Calculated properties

## α2-Ti$_3$Ga
rev-vdW-DF2 results
V/N: 16.1 Å3/atom
observed: volume 16.54 Å³/atom (diffraction)

## MnNi$_2$Cu$_2$ (I4/mmm)
PET-OMat-S (machine-learned potential) results
elastic stiffness coefficient c$_{44}$: 109.5 GPa
Poisson's ratio from the Hill-averaged bulk and shear moduli: 0.295
longitudinal sound speed in the polycrystalline material: 4.933 km s⁻¹
transverse elastic wave velocity in the polycrystal: 2.662 km s⁻¹
Debye temperature Θ$_D$ from the average sound velocity: 390.4 K

## ZrSiS$_4$ (Cmmm)
SevenNet-l3i5 (machine-learned potential) results
min. optical phonon freq. at Γ (imag. as negative): -94.41 cm⁻¹

## Pd3Nb2Se8 (Pbam)
revPBE results
conduction-band effective mass: 0.51 m₀

## LaCr$_2$BO$_6$ (R32), sheared by +0.75% between the [1$\bar{1}$00] and [0001] axes
DFT (PBE) results
average distance from each atom to its closest neighbor: 1.746 Å
minimum distance from B to its nearest neighbors: 1.445 Å
longest B bond length in the first coordination shell: 1.447 Å

## Pb$_2$ZrGeO$_6$ (I4mm), ordered Amm2 structure with 100% unlike-atom pairs
PBE+D3(BJ) results
remark: doubtful
direction-averaged hole mass m$_h$ (harmonic mean): 0.503 m₀

## H$_2$MnO$_2$, two-dimensional (2D) nanosheet, ε$_{biax}$ = +2% in plane
DFT (PBEsol) results
remark: doubtful
energy difference ΔE with respect to the unstrained lattice: 2.926 meV per atom

## cubic cadmium difluoride
HSE06@PBE results
computed minimum direct energy gap: 5.642 eV
observed: smallest direct gap 8.7 eV

## stannous telluride (R$\bar{3}$m), using the GeTe cell parameters
DFT (PBEsol) results
average distance from each atom to its closest neighbor: 2.971 Å
average nearest-neighbor distance at the 6-coordinate Sn site: 2.971 Å

## rock-salt TiN (Fm-3m), +1% biaxial strain in the (110) plane
r2SCAN meta-GGA results
density of states within about 0.2 eV of the Fermi energy: 0.418 states/eV per atom
mean Fermi speed: 7.144 10⁵ m/s
energy difference ΔE with respect to the unstrained lattice: 3.455 meV per atom
half-trace of the in-plane stress tensor (compression negative): 5.971 GPa

## AlIn$_2$GaN$_2$As$_2$ (P2), -0.8% uniaxial deformation along [010]
DFT (PBE) results
longest In bond length in the first coordination shell: 2.558 Å
avg. transverse strain ε$_T$: 0.308 %

## trigermanium tetranitride (I$\bar{4}$3d)
revTPSS results
V/N: 11.6 Å3/atom

## NbMn$_2$Al (Fm$\bar{3}$m), +1% biaxial strain in (001), no Poisson relaxation
DFT-LDA results
magnetic moment per atom: 0.49 μ_B/atom

## Sc$_3$InN$_4$ (P2$_1$/m), -0.75% uniaxial deformation along [100]
DFT (PBE) results
direction-averaged hole mass m$_h$ (harmonic mean): 0.565 m₀
energy difference ΔE with respect to the unstrained lattice: 0.683 meV per atom
σ (uniaxial, tension positive): -2.398 GPa

## magnesium monoxide (Fm$\bar{3}$m), -1.5% biaxial strain parallel to (111)
r2SCAN meta-GGA results
static dielectric constant: 9.1
observed: unstrained MgO (Fm-3m): static permittivity 9.6 (298 K)

## Ga$_2$TeSe (P$\bar{6}$m2), -1.2% biaxial strain parallel to (0001)
HSE06 hybrid DFT results
computed E$_{gap}$: 1.11 eV
observed: GaTe0.5Se0.5 (alloy, monoclinic, C2/m): band gap 1.8 eV (nanostructure, photoluminescence)